We ran r²SCAN+U on NiGaO3 in Ibca and found that its max. atomic moment is 1.05 μ_B and its energy of the lowest non-ferromagnetic order relative to the ferromagnetic state is 3 meV per magnetic atom. When the Re-Fe-Ni compound ReFeNi2 in Pmmn, #59 is calculated with r²SCAN (remark: the magnetic order is undecided), the max. atomic moment is 3.01 μ_B, the magnetic polarization J is 0.94 T, the absolute DOS spin polarization at EF is 44 % and the energy of the lowest non-ferromagnetic order relative to the ferromagnetic state is 2 meV per magnetic atom. We ran r²SCAN on yttrium carbide (Y5C) in C2/m, #12 and found that its max. atomic moment is 0.18 μ_B, its magnetic polarization J is 0.00 T, its absolute DOS spin polarization at EF is 0.00 % and its energy of the lowest non-ferromagnetic order relative to the ferromagnetic state is -11 meV per magnetic atom. When Fe5Ga3 in I4/mmm is calculated with r²SCAN, the max. atomic moment is 2.74 μ_B, the magnetic polarization J is 1.48 T, the absolute DOS spin polarization at EF is 14 % and the energy of the lowest non-ferromagnetic order relative to the ferromagnetic state is 79 meV per magnetic atom. We ran r²SCAN on zirconium vanadium chromium arsenide (Zr4V3CrAs4) in P21/m, #11 and found that its max. atomic moment is 2.92 μ_B, its magnetic polarization J is 0.00 T, its absolute DOS spin polarization at EF is 0.00 % and its energy of the lowest non-ferromagnetic order relative to the ferromagnetic state is -70 meV per magnetic atom. We ran r²SCAN+rVV10 on LiFeTaS3 in P3m1 and found that its max. atomic moment is 2.98 μ_B, its magnetic polarization J is 0.00 T and its energy of the lowest non-ferromagnetic order relative to the ferromagnetic state is -160.8 meV per magnetic atom. We ran r²SCAN+rVV10 on manganese zirconium sulfide (Mn3ZrS5) in C2/m, #12 and found that its max. atomic moment is 4.27 μ_B, its magnetic polarization J is 0.00 T and its energy of the lowest non-ferromagnetic order relative to the ferromagnetic state is -92 meV per magnetic atom. We ran r²SCAN+U on NiAl5O6(OH)6 in Pmc21, #26 (remark: the magnetic order is undecided) and found that its max. atomic moment is 0.98 μ_B, its magnetic polarization J is 0.07 T and its energy of the lowest non-ferromagnetic order relative to the ferromagnetic state is 0.0 meV per magnetic atom. When yttrium zinc ruthenium oxide (Y2ZnRuO6) in P212121, #19 is calculated with r²SCAN (remark: the magnetic order is undecided), the max. atomic moment is 0.67 μ_B, the magnetic polarization J is 0.09 T and the energy of the lowest non-ferromagnetic order relative to the ferromagnetic state is 1 meV per magnetic atom. When iron zinc arsenide (Fe3Zn3As4) in P-4m2, #115 is calculated with r²SCAN+rVV10, the max. atomic moment is 2.99 μ_B, the magnetic polarization J is 0.00 T and the energy of the lowest non-ferromagnetic order relative to the ferromagnetic state is -132 meV per magnetic atom. We ran r²SCAN+rVV10 on iron lead antimonide (FePb2Sb) in C2/m, #12 (remark: the magnetic order is undecided) and found that its max. atomic moment is 2.95 μ_B, its magnetic polarization J is 0.29 T and its absolute DOS spin polarization at EF is 22 %. We ran r²SCAN+rVV10 on Cr4Sb2P3 in P-1, #2 and found that its max. atomic moment is 2.71 μ_B, its magnetic polarization J is 0.00 T, its absolute DOS spin polarization at EF is 0.00 % and its energy of the lowest non-ferromagnetic order relative to the ferromagnetic state is -84 meV per magnetic atom. When molybdenum chromium carbide (Mo3CrC3) in Pmn21, #31 is calculated with r²SCAN (remark: the magnetic order is undecided), the max. atomic moment is 0.29 μ_B, the magnetic polarization J is 0.00 T, the absolute DOS spin polarization at EF is 0.00 % and the energy of the lowest non-ferromagnetic order relative to the ferromagnetic state is 0.0 meV per magnetic atom. When LaFe4Al8 in P1 is calculated with r²SCAN, the max. atomic moment is 2.80 μ_B and the energy of the lowest non-ferromagnetic order relative to the ferromagnetic state is -12 meV per magnetic atom. When copper cadmium oxide (CuCdO2) in P2/c, #13 is calculated with HSE (remark: the magnetic order is undecided), the max. atomic moment is 0.71 μ_B, the magnetic polarization J is 0.00 T and the energy of the lowest non-ferromagnetic order relative to the ferromagnetic state is -11 meV per magnetic atom. When hafnium molybdenum oxide (HfMoO4) in P21/c, #14 is calculated with r²SCAN+U, the max. atomic moment is 1.16 μ_B, the magnetic polarization J is 0.00 T and the energy of the lowest non-ferromagnetic order relative to the ferromagnetic state is -3 meV per magnetic atom. Experimentally, CaCu3Ge4O12 (Im-3) has an ordered moment of 1.1 μB (polycrystal, for Cu, 5 K, SQUID saturation magnetization per Cu). When CaCu3Ge4O12 in Im-3, #204 is calculated with r²SCAN, the max. atomic moment is 0.68 μ_B, the magnetic polarization J is 0.19 T and the energy of the lowest non-ferromagnetic order relative to the ferromagnetic state is 1 meV per magnetic atom. When molybdenum sulfide (MoS2) in I-42d, #122 is calculated with r²SCAN+D4, the max. atomic moment is 0.76 μ_B, the magnetic polarization J is 0.00 T, the absolute DOS spin polarization at EF is 0.00 % and the energy of the lowest non-ferromagnetic order relative to the ferromagnetic state is -16 meV per magnetic atom. We ran HSE on thallium nickel fluoride (Tl2NiF6) in P42/mmc, #131 and found that its max. atomic moment is 1.76 μ_B, its magnetic polarization J is 0.00 T and its energy of the lowest non-ferromagnetic order relative to the ferromagnetic state is -9 meV per magnetic atom. When barium copper iron fluoride (BaCuFeF6) in P21/c, #14 is calculated with r²SCAN+U, the max. atomic moment is 3.80 μ_B and the energy of the lowest non-ferromagnetic order relative to the ferromagnetic state is -6 meV per magnetic atom. When titanium vanadium oxide (TiV2O4) in Fd-3m, #227 is calculated with r²SCAN+U, the max. atomic moment is 2.13 μ_B, the magnetic polarization J is 0.00 T and the energy of the lowest non-ferromagnetic order relative to the ferromagnetic state is -210 meV per magnetic atom. When Fe2SeS2 in C2/m, #12 is calculated with r²SCAN+rVV10, the max. atomic moment is 3.41 μ_B, the magnetic polarization J is 0.00 T and the absolute DOS spin polarization at EF is 41 %. When Fe3TeI4 in P213, #198 is calculated with r²SCAN+U+rVV10 (remark: the magnetic order is undecided), the max. atomic moment is 3.57 μ_B, the magnetic polarization J is 0.00 T and the energy of the lowest non-ferromagnetic order relative to the ferromagnetic state is -35 meV per magnetic atom. We ran r²SCAN+rVV10 on potassium bismuth technetium oxide (KBiTc2O6) in Pmn21, #31 and found that its max. atomic moment is 1.41 μ_B, its magnetic polarization J is 0.00 T and its energy of the lowest non-ferromagnetic order relative to the ferromagnetic state is -261 meV per magnetic atom.